Calculated properties

Within evGW@r2SCAN, Cs2KRbAu2P2 in Pm, #6 (under 2 GPa pressure) is found to have a calculated smallest valence-to-conduction band gap at the same k-point of 1.836 eV. Within evGW0@r2SCAN, HgZn3SeTe3 in R3m, #160 is found to have a calculated smallest valence-to-conduction band gap at the same k-point of 0.817 eV. Within HISS, CsRbAu2Te2Se4 in C2, #5 (under uniaxial strain of +0.5% in the [100] direction) is found to have a calculated smallest valence-to-conduction band gap at the same k-point of 2.301 eV. Within r2SCAN+rVV10, H2HgNCl in Pmma, #51 (under uniaxial strain of +1% in the [010] direction, other dimensions fixed) is found to have a calculated smallest valence-to-conduction band gap at the same k-point of 2.962 eV. Within r²SCAN, InAl3P4 in P3m1, #156 (shear strain of +2.25% between the [0001] and [1-100] directions) is found to have a calculated smallest valence-to-conduction band gap at the same k-point of 2.149 eV. BaSr3Hf4O12 in P4/mmm, #123 was studied in HSE12s, where its calculated smallest valence-to-conduction band gap at the same k-point equals 5.900 eV. Within DD-PBE0, RbGeSbBr6 in P312 (+2% uniaxial strain along [0001], other dimensions held) is found to have a calculated smallest valence-to-conduction band gap at the same k-point of 4.259 eV. Within DD-r2SCANH, TeO2 in C2, #5 (under 4.5 GPa pressure) is found to have a calculated smallest valence-to-conduction band gap at the same k-point of 4.298 eV. When TeO2 (alpha-TeO2 (paratellurite), P41212) at ambient pressure is measured, the smallest direct gap is 3.79 eV (powder, diffuse reflectance spectroscopy). IrAsTe in P213, #198 (in the IrSbTe lattice) was studied in HSE06, where its calculated smallest valence-to-conduction band gap at the same k-point equals 1.926 eV. chalcopyrite CdSiAs2 was studied in r2SCAN+rVV10, where its calculated smallest valence-to-conduction band gap at the same k-point equals 1.144 eV. Measurements on CdSiAs2 (I-42d) find a band gap of 1.55 eV (chalcopyrite, 298 K, direct). Mg2PN3 in Cmc21, #36 (under biaxial strain of +2% in the (100) plane, other dimensions fixed) was studied in DD-r2SCANH, where its calculated smallest valence-to-conduction band gap at the same k-point equals 6.656 eV. LaAlTa2O8 in P2/m was studied in HSE06, where its calculated smallest valence-to-conduction band gap at the same k-point equals 4.034 eV. Within HISS, Sn5SSe3Te in R3m, #160 is found to have a calculated smallest valence-to-conduction band gap at the same k-point of 0.442 eV. Pb2Hg4Se3S3 in P1, #1 (+3% (001) biaxial strain) was studied in r²SCAN, where its calculated smallest valence-to-conduction band gap at the same k-point equals 1.593 eV. Ac4Se3STe2 in Cm, #8 (under uniaxial strain of +1% in the [010] direction) was studied in HSE06, where its calculated smallest valence-to-conduction band gap at the same k-point equals 3.032 eV. Hf2PtSe3STe2 in Cm, #8 (+3% (001) biaxial strain) was studied in M05, where its calculated smallest valence-to-conduction band gap at the same k-point equals 1.952 eV.